Calculated properties

With PBEsol, we obtain for a nanosheet of Ge₂SSe (uniaxially strained in-plane by +0.5%, normal to a shortest lattice vector) a conduction band minimum below the vacuum level of 3.40 eV.
Calculations on PNbS4 [I-4] with PBEsol yield a ΔHf of -0.35 eV atom⁻¹.
Experiment gives Bi2O2Se (I4/mmm) at ambient pressure a volume of 18.49 Å³/atom (diffraction). Calculations on Bi₂O₂Se [No. 139] (under 4.5 GPa pressure) with MACE-MPA-0 (machine-learned potential) yield a V/N of 18.2 A^3/atom.
With PBE, we obtain for HINaRb [No. 99] (uniaxial strain ∥ [001]: -1%) an E(ε) − E(0) of 0.291 meV atom⁻¹ and a uniaxial stress (tension positive) of -0.244 GPa.
Calculations on BaAlSiH [P3m1] (-2.4% biaxial strain in the (0001) plane, other dimensions held) with GW (G0W0 from LDA) yield a calculated lowest direct bandgap of 1.726 eV.
With PET-OMat-S (machine-learned potential), we obtain for AlAs₂Ga [No. 46] an energy relative to the P4̄m2 ordering of -0.297 meV atom⁻¹.
Calculations on Pt6Ge2Si [P-62m] with LDA yield a density of states N(E) averaged over approximately EF ± 0.2 eV of 0.208 states/eV per atom.
Calculations on NbW [No. 221] with rev-vdW-DF2 yield a V/N of 16.7 A^3/atom.
With PBEsol, we obtain for beta-Ge3N4 [P63/m] (-1.5% biaxial strain in the (0001) plane) a strain perpendicular to the (0001) plane of 0.800 %.
Calculations on a sheet of NbSe2 (+2% uniaxial strain along a shortest lattice vector) with r2SCAN yield a work function Φ of 5.05 eV.
With SevenNet-0 (machine-learned potential), we obtain for Pb2ZrTiO6 [I4mm] a V/N of 14.2 A^3/atom.
Calculations on Mo₆NiS₈ [No. 148] (under 4 GPa pressure) with LDA yield a density of states N(E) averaged over approximately EF ± 0.4 eV of 0.635 states/eV per atom and a largest on-site spin moment of 0.001 Bohr magnetons.
Calculations on KMgSb [No. 129] ((001)-plane biaxial strain: -3%, cell clamped out of plane) with LDA (remark: doubtful; without LO-TO splitting) yield a highest-frequency Γ mode without LO–TO splitting of 317 cm⁻¹.
With PW91, we obtain for CO₆Si₂ [No. 21] a calculated lowest direct bandgap of 6.186 eV.
Calculations on CdInGaO4 [Imma] (-0.75% biaxial strain in the (100) plane) with HSE06@PBE yield a calculated band gap of 2.45 eV.
With PBEsol, we obtain for C₄Cs₄CuRh [No. 164] ((112̄0) plane strained biaxially by +4.5%) a calculated band gap of 0.95 eV.